GGA-PBE run on Cr4TaHfN6 (P3m1), Ru_Cr (site 2 of 4), 25% Ru (remark: not the ground state; doubtful) finished: DOS near E_F (about ±0.4 eV) = 0.584 states/eV per atom, total spin moment per cell = 6.1 Bohr magnetons
r2SCAN+SOC run on Sn3La5 (P63/mcm), neutral H_i, 32-atom cell finished: DOS near E_F (about ±0.4 eV) = 0.837 states/eV per atom
GFN1-xTB (tight binding) run on Mo3NbS7Se (P3m1) (remark: doubtful: it relaxed to a cell whose proportions differ from the given one's by over 8%) finished: DOS near E_F (about ±0.4 eV) = 0.257 states/eV per atom
LDA run on Ni2Ga2S4Br3Cl, sheet finished: DOS near E_F (about ±0.4 eV) = 0.427 states/eV per atom, largest local spin magnetic moment μ_spin = 0.000 Bohr magnetons
GGA-PBEsol run on MoTaS4, 2D sheet finished: DOS near E_F (about ±0.4 eV) = 0.430 states/eV per atom
AM05 run on Ga2ZnLi2Na4 (Cm) finished: DOS near E_F (about ±0.4 eV) = 0.387 states/eV per atom
LDA run on HfScSi (P63/mmc), neutral Vac_Hf, 36-atom cell finished: DOS near E_F (about ±0.4 eV) = 0.860 states/eV per atom
GGA-PBEsol run on ordered Ge0.75Sn0.25 (C2/m), As_Ge (next to 2 Ge and 2 Sn), 1 in 24 finished: DOS near E_F (about ±0.4 eV) = 0.180 states/eV per atom
r²SCAN run on SnSi5C4Ge2 (P1) finished: DOS near E_F (about ±0.4 eV) = 0.075 states/eV per atom
r2SCAN+D3(BJ) run on Pt2SnSe6 (P-3m1) finished: DOS near E_F (about ±0.4 eV) = 0.115 states/eV per atom
rVV10 run on PdSe2 (Pa-3), Sb substituting for Se, 1 in 16 finished: DOS near E_F (about ±0.4 eV) = 0.550 states/eV per atom
TPSS run on AlNaGe (P4/nmm), Hf_Na, 12.5% Hf finished: DOS near E_F (about ±0.4 eV) = 0.314 states/eV per atom
GGA-PBE run on RuNi (P4/mmm) finished: DOS near E_F (about ±0.4 eV) = 1.456 states/eV per atom, enthalpy of mixing ΔH_mix with respect to pure Fm-3m nickel and Fm-3m ruthenium = 109.5 meV/atom
LDA run on ZrTiCN (P4mm), vanadium-for-Zr substitution (next to 5 C and 1 N), 25% V finished: DOS near E_F (about ±0.4 eV) = 0.329 states/eV per atom
GGA-PBEsol run on Sn2CuAg5 (Pmm2), neutral Vac_Ag (site 1 of 3), 32-atom cell finished: DOS near E_F (about ±0.4 eV) = 0.282 states/eV per atom
r2SCAN+SOC run on WGeSi (I4mm), In_Si, 20% In finished: DOS near E_F (about ±0.4 eV) = 0.256 states/eV per atom
LDA run on Fe3Al (Fm-3m) finished: DOS near E_F (about ±0.4 eV) = 1.116 states/eV per atom, spin polarization P close to the Fermi level = -4.66 %, largest local spin magnetic moment μ_spin = 2.217 Bohr magnetons [experiment: ordered moment = 2.14 μB (D03, for Fe, the other Fe site, not Fe1)]
LDA run on GaMn3 (P-6m2) finished: DOS near E_F (about ±0.4 eV) = 1.147 states/eV per atom, spin polarization P close to the Fermi level = -7.69 %, largest local spin magnetic moment μ_spin = 0.550 Bohr magnetons [experiment: GaMn3 (I4/mmm): ordered moment = 3 μB (powder, for Mn, neutron diffraction)]
LDA run on PtCu3Sn4 (P2/m), Zn substituting for Cu (site 3 of 3), 16.7% Zn finished: DOS near E_F (about ±0.4 eV) = 0.393 states/eV per atom
PBE+D2 run on Pd (Fm-3m), neutral H interstitial, 27-atom cell (remark: doubtful: the average over energy may be far from the value at the Fermi level itself, and can even change the other way) finished: DOS near E_F (about ±0.4 eV) = 1.473 states/eV per atom
revPBE run on SrHfRu2Si2 (P4mm), neutral Ru-on-Hf antisite, 24-atom cell finished: DOS near E_F (about ±0.4 eV) = 0.639 states/eV per atom
GGA-PBEsol run on S phase (Al2CuMg), Si_Al, 1 in 16 finished: DOS near E_F (about ±0.4 eV) = 0.263 states/eV per atom
LDA run on antifluorite dirhodium phosphide, neutral Vac_P, 24-atom cell finished: DOS near E_F (about ±0.4 eV) = 0.629 states/eV per atom
r²SCAN run on L12 Pt3Sc (Pm-3m), neutral N_i, 32-atom cell finished: DOS near E_F (about ±0.4 eV) = 0.481 states/eV per atom
GGA-PBE run on AlMoSi (P3212) finished: DOS near E_F (about ±0.4 eV) = 0.452 states/eV per atom
GGA-PBEsol run on HfTi5N6 (P-3m1), neutral Ti vacancy (site 3 of 3), 48-atom cell finished: DOS near E_F (about ±0.4 eV) = 0.359 states/eV per atom
r²SCAN run on CrTaN2 (P-6) finished: DOS near E_F (about ±0.4 eV) = 0.292 states/eV per atom, spin polarization P close to the Fermi level = 51.45 %, largest local spin magnetic moment μ_spin = 1.855 Bohr magnetons
RPBE run on CuCo (P4/mmm) finished: DOS near E_F (about ±0.4 eV) = 1.044 states/eV per atom, spin polarization P close to the Fermi level = -68.96 %, largest local spin magnetic moment μ_spin = 1.773 Bohr magnetons
optB86b-vdW run on Nb2ZrSr3O9 (P-3m1) finished: DOS near E_F (about ±0.4 eV) = 0.232 states/eV per atom
LAK run on Pb2Si4C5Ge (Cm) (remark: doubtful: the cells may differ in a second way, such as a distortion that only some of them made, so their differences needn't come from the stated change) finished: DOS near E_F (about ±0.4 eV) = 0.174 states/eV per atom
revTPSS run on ordered Zr0.2Ti0.8N (C2/m) finished: DOS near E_F (about ±0.4 eV) = 0.409 states/eV per atom
r²SCAN run on ordered NiGe0.5Si0.5 (P21/m) finished: DOS near E_F (about ±0.4 eV) = 0.303 states/eV per atom